r2SCAN+U+rVV10 run on CsNiCl3 (Pm-3m) finished: cell volume per atom = 23.7 Å3/atom; vs experimental value: CsNiCl3 (P63/mmc): volume 25.93 Å³/atom (100 K, diffraction)
HSE06 run on tantalum oxide dichloride (C2/m, #12) finished: computed band gap = 1.84 eV
HSE06 run on ordered K0.75Na0.25F (Pm-3m, #221) finished: magnetic moment = 0.00 μB per atom
DD-r2SCANH with spin-orbit coupling run on K1 S2 Sb1 (C2/c, #15) finished: excess of the smallest direct bandgap over the fundamental bandgap at the DD-r2SCANH level = 0.00 eV
HSE06 run on C1 Cl1 La1 N2 (P21/m, #11) finished: computed smallest direct gap = 5.06 eV
r2SCAN run on Ba1 H6 Pt1 Sr1 (Pbam, #55) finished: r2SCAN-calculated ε_inf = 6.77
r2SCAN run on As2 Ba2 O2 Zn3 (I4/mmm, #139) finished: bulk elastic modulus = 69 GPa
r2SCAN+U run on ferrous chloride (C2/m, #12) finished: cell volume per atom = 22.9 Å3/atom; vs experimental value: FeCl2 (R-3m): volume 21.91 Å³/atom (diffraction)
r2SCAN+U run on MgMn2TiO6 (R3) finished: largest local moment = 4.06 μB, μ0M = 0.91 T, energy change from FM to the most stable non-FM ordering = 1.5 meV per magnetic atom
PBE run on Mn3NiZnGa (P3m1) finished: computed band gap = 0.00 eV
a learned potential, quasi-harmonic to first order, on a structure that the potential relaxed and DFT didn't run on Ce2 Ir2 O7 (Fd-3m, #227) finished: αc (300 K, MLIP) = 9.2 ppm/°C
r2SCAN+D4 with independent particles and HSE06's gap run on rhombohedral perovskite BiAlO3, gap: HSE06, wavelength: 589, thickness: 500 finished: ε∞ (IPA) = 5.28
PBE run on Cu3CdMn4O12 (Im-3) finished: magnetic moment = 0.45 μB per atom
r2SCAN+U+rVV10 run on Ca7 Fe2 O10 (R-3m, #166) finished: magnetic moment = 0.00 μB per atom
r2SCAN run on LiFe4P (I422) finished: largest local moment = 2.71 μB, μ0M = 1.73 T, absolute spin polarisation at the Fermi level = 59 %, energy change from FM to the most stable non-FM ordering = 104.6 meV per magnetic atom
r2SCAN+rVV10 run on Cl1 I3 Pt1 (Cc, #9) finished: cell volume per atom = 32.6 Å3/atom
r2SCAN+rVV10 run on Cl2 Hg3 Se2 (I213, #199) finished: cell volume per atom = 26.5 Å3/atom; vs experimental value: volume 26.56 Å³/atom (diffraction)
r2SCAN+U run on Ac3 Fe4 La1 O12 (P42/nmc, #137) finished: density = 8.15 g/cc
r2SCAN+U run on lithium nickel oxide (P-1, #2) finished: ΔEf = -1.50 eV/atom; vs experimental value: LiNiO2 (R-3m): formation enthalpy -593.2 kJ/mol (powder, 298 K, high-temperature oxide melt drop solution calorimetry)
r2SCAN run on Cl1 Eu2 P1 (R-3m, #166) finished: ΔEf = -1.95 eV/atom
r2SCAN+U+rVV10 run on Br3 Cs1 V1 (P63/mmc, #194) finished: density = 4.54 g/cc, E_hull (compound itself excluded from the hull) = -68 meV atom⁻¹
r2SCAN run on Re1 Tm1 (Pm-3m, #221) finished: cell volume per atom = 19.6 Å3/atom
r2SCAN+rVV10 run on Ba8 Cs2 Te9 (R-3m, #166) finished: density = 4.93 g/cc, E_hull (compound itself excluded from the hull) = 44 meV atom⁻¹, cohesive energy (E_coh) = 4.14 eV/atom
r2SCAN+D3 run on LuAP (R-3c, #167) finished: density = 8.49 g/cc, E_hull (compound itself excluded from the hull) = 55 meV atom⁻¹; vs experimental value: LuAlO3 (perovskite, Pnma): density 8.34 g/cm³ (single crystal)